## Al<sub>2</sub>RuB<sub>6</sub> (R-3m), neutral V<sub>B</sub> center, cell size N<sub>atoms</sub> = 36
PBE results
avg. 1NN radial relaxation around the defect (+ outward, − inward): 0.076 Å
displacement d<sub>max</sub> of the most displaced host atom: 0.635 Å

## Na2S (Pnma)
LDA results
computed smallest valence-to-conduction band gap at the same k-point: 1.905 eV

## PdCoSi<sub>2</sub> (P2<sub>1</sub>), (001) surface plane, 9.3 Å thick
MACE-MPA-0 (machine-learned potential) results
specific surface energy: 1.29 J/m^2

## ordered Cd<sub>0.2</sub>Hg<sub>0.2</sub>Zn<sub>0.6</sub>S (R3m)
Stillinger-Weber (force field) results
V/N: 21.7 Å3/atom

## pyrite PdSe<sub>2</sub>, (100) surface plane, 6.3 Å thick
PBEsol results
nearest-neighbor distance averaged over all atoms: 2.463 Å
slab thickness between the outermost nuclei: 4.631 Å
shortest interatomic contact: 2.438 Å

## MoNbS<sub>3</sub>Se (P3m1)
PBE+D3(BJ) results
lattice parameter along the a axis: 3.250 Å
length of lattice vector c: 12.16 Å

## SnTiSSe<sub>3</sub> (P3m1), neutral H<sub>i</sub> center, cell size N<sub>atoms</sub> = 24
PBE+D3(BJ) results
displacement d<sub>max</sub> of the most displaced host atom: 0.158 Å

## WS<sub>2</sub> (P6<sub>3</sub>/mmc), 2D sheet, layer count 4
r2SCAN+rVV10 results
E<sub>vac</sub> − E<sub>VBM</sub>: 5.37 eV
measured: WS2 (R3m): ionisation energy = 5.74 eV (film, 1 layer)

## Ta2AsP (Imm2), Sn substituting for Ta (next to 2 As and 4 P), 1 in 18
PBE results
lattice parameter along the a axis: 3.390 Å
length of lattice vector b: 3.448 Å
length of lattice vector c: 11.63 Å
doped-site bond distance d<sub>avg</sub>, averaged over the 6 nearest neighbours: 2.719 Å
per-atom volume change ΔV/V<sub>0</sub>: 1.593 %

## rock-salt SrTe (Fm-3m), (110) surface, 9.5 Å film
WC results
electron affinity χ: 1.92 eV
measured: SrTe (Fm-3m): electron affinity = 2.4 eV (temperature dependence of conductivity and thermionic emission)

## Hf2TiSe3Te3 (Cm), sheet, 2 layers
PBE+D3(BJ) results
cleaving energy: 0.51 J/m^2

## PdPtFe<sub>2</sub> (P4/mmm), (110) surface plane, 5.8 Å thick
PBE results
specific surface energy: 1.94 J/m^2

## 3R-MoS<sub>2</sub>, 2D sheet, layer count 2
LDA results
cleaving energy: 0.21 J/m^2

## spinel CdCr2S4 (Fd-3m)
PBE results
bulk elastic modulus: 82 GPa

## TaSi4C5 (Cm)
MACE-MPA-0 (machine-learned potential) results
V/N: 11.3 Å3/atom

## YAgTe2 (P-421m), (100) surface, 6.9 Å film
PBE results
E<sub>vac</sub> − E<sub>VBM</sub>: 5.30 eV

## ordered Sn<sub>0.5</sub>Si<sub>0.5</sub>O<sub>2</sub> (C222<sub>1</sub>)
PBEsol results
hole effective mass (harmonic mean over directions): 3.972 mₑ

## MoGeSi (I4mm), (110) surface plane, 7.0 Å thick
LDA results
computed band gap E<sub>g</sub>: 0.00 eV

## ordered Ge<sub>1.5</sub>Si<sub>1.5</sub>N<sub>4</sub> (C2), Ga<sub>Ge</sub> center (site 1 of 2), 1 of 6 replaced
RPBE results
remark: doubtful: it includes the strain energy of another functional's geometry
energy of substitution: 0.16 eV

## CoTe<sub>2</sub> (Pnnm), neutral H<sub>i</sub> center, supercell of 24 atoms, under tellurium-rich conditions
PET-OMat-S (machine-learned potential) results
energy of formation: 0.92 eV

## In<sub>4</sub>AsPN<sub>2</sub> (P-42m)
r2SCAN+rVV10 results
bulk elastic modulus: 92 GPa

## orthorhombic NiTiSi (Pnma), (001) surface plane, 14.1 Å thick
LDA results
computed band gap E<sub>g</sub>: 0.00 eV

## Sn<sub>2</sub>Ni<sub>2</sub>CoS<sub>2</sub> (C2/m)
PBE results
V/N: 16.9 Å3/atom

## HfZrO4 (Pc), Y substituting for Zr, 1 in 4
PBE results
remark: doubtful: it includes the strain energy of another functional's geometry
energy of substitution: 2.31 eV

## CSi<sub>3</sub> (P3m1), B<sub>Si</sub> center (next to 1 C), 1 of 27 replaced
TPSS results
near-Fermi-level density of states (DOS, window half-width ≈ 0.4 eV): 0.169 states/eV per atom

## alpha-cristobalite GeO<sub>2</sub>, (001) surface plane, 9.1 Å thick
LDA results
E<sub>vac</sub> − E<sub>VBM</sub>: 8.10 eV

## ordered ScIn<sub>0.5</sub>Ga<sub>0.5</sub>O<sub>3</sub> (R3), Cd<sub>Ga</sub> center, 1 of 4 replaced
PBEsol results
lattice parameter along the a axis: 5.304 Å
length of lattice vector c: 14.29 Å
doped-site bond distance d<sub>avg</sub>, averaged over the 6 nearest neighbours: 2.224 Å
per-atom volume change ΔV/V<sub>0</sub>: 2.355 %

## HfSeS (P3m1), 2D sheet, 1-layer
HSE06@PBE results
E<sub>vac</sub> − E<sub>VBM</sub>: 6.18 eV

## AuGaSTe (R3m), (11-20) surface, 8.5 Å film
PBE results
specific surface energy: 0.07 J/m^2

## LaYO3 (R32), neutral La-on-Y antisite, 40-atom cell, from the pure elements
r²SCAN results
energy of formation: 0.49 eV

## BaAu2PbO4 (C2/m)
PBE results
remark: without LO-TO splitting
maximum zone-center phonon frequency (no LO-TO splitting): 546 1/cm

## Ta<sub>3</sub>Hf<sub>2</sub>C<sub>5</sub> (Immm), (010) surface plane, 9.0 Å thick
r²SCAN results
near-Fermi-level density of states (DOS, window half-width ≈ 0.2 eV): 0.209 states/eV per atom